- Na2SnO3 [C2/c, monoclinic], (101)-oriented surface, terminated by O over Na2SnO: r²SCAN Δz of surface O (positive away from the slab center) 0.02 Å
- zinc-blende AlAs, point defect v_As: DD-RSH-CAM photoluminescence linewidth at 300 K for recombination of a valence-band hole with the defect in charge state 0 0.35 eV
- Ta0.267Nb0.733C [Fm-3m, cubic], randomly substituted solid solution: r²SCAN energy of mixing -3.1 meV per atom, solid-solution interaction parameter W -0.032 eV per shared site, density ρ 9.51 g/cm3, deviation from Vegard's law, (V − V_Vegard)/V_Vegard 0.0 %
- YScO3 [Ibca, orthorhombic], (101)-oriented surface, terminated by YO2 over O, from the bulk band edges: r²SCAN electron affinity 0.89 eV
- K2Ge(IO3)6 [R-3, rhombohedral], point defect O_i: r²SCAN with HSE06 band edges zero-phonon line energy E_ZPL for capture of an electron by the defect with charge -1 2.14 eV, reorganization energy for electron capture by the q = -1 defect 1.69 eV, average vibrational quantum for electron capture by a centre of charge -1 53 meV, classical electron capture barrier for charge state -1 0.03 eV
- (H3O)Al(H5O2)F5·2H2O [Pc, monoclinic], (010)-oriented surface, terminated by AlF4 over 6 H: r²SCAN+rVV10 E_surf 0.41 J m-2
- LiScSiO4 [Pnma, orthorhombic], (100)-oriented surface, terminated by Sc over 2 O: r²SCAN calculated surface electronic gap 2.84 eV
- monoclinic HfO2, Sn_Hf–Sc_Hf complex: HSE (remark: the host may rearrange around Sc_Hf(+1)) binding energy (positive means attraction) for (Sc_Hf–Sn_Hf)^•• formed from Sc_Hf^• + Sn_Hf^• -0.02 eV
- BaP4Te2 [Pnma, orthorhombic], point defect N_P, on the 8d position, fractional coordinates 0.07, 0.01, 0.46: HSE (remark: further charges may be stable) (0/2-) defect level above the top of the valence band 1.51 eV, (0/2-) defect level below the bottom of the conduction band 0.20 eV
- CaSc4Rh5 [P4/mmm, tetragonal], (101)-oriented surface, terminated by ScRh over ScRh and CaRh: r²SCAN electron work function 3.26 eV
- C [Fd-3m, cubic], C_i–Al_C complex: r²SCAN (0/1-) defect level above the top of the valence band 1.88 eV, (1-/2-) defect level above the top of the valence band 3.47 eV
- Zn2Si2As3P [C2], (11-1) surface, ending in SiAs over ZnAs, from the bulk band edges: HSE electron affinity 3.74 eV
- Mg5CdS6 [C2/m], (111) surface, ending in Mg2S2 over MgCdS2: r²SCAN E_surf 0.72 J m-2
- β-Si3N4, O_N–O_N complex: HSE (2+/0) defect level above the top of the valence band 3.06 eV, (2+/0) defect level below the bottom of the conduction band 2.72 eV
- InSe [Pnnm, orthorhombic], (100)-oriented surface, terminated by Se over In and Se, from the bulk band edges: r²SCAN+rVV10 electron affinity 5.57 eV [lab value: InSe (layered, R3m): electron affinity = 4.45 eV (few layers)]
- Ba6SnNb4O18 [R-3m, rhombohedral], point defect Al_Sn: HSE (2+/1+) defect level above the top of the valence band 0.33 eV, (2+/1+) defect level below the bottom of the conduction band 4.44 eV, (1+/1-) defect level above the top of the valence band 1.00 eV, (1+/1-) defect level below the bottom of the conduction band 3.77 eV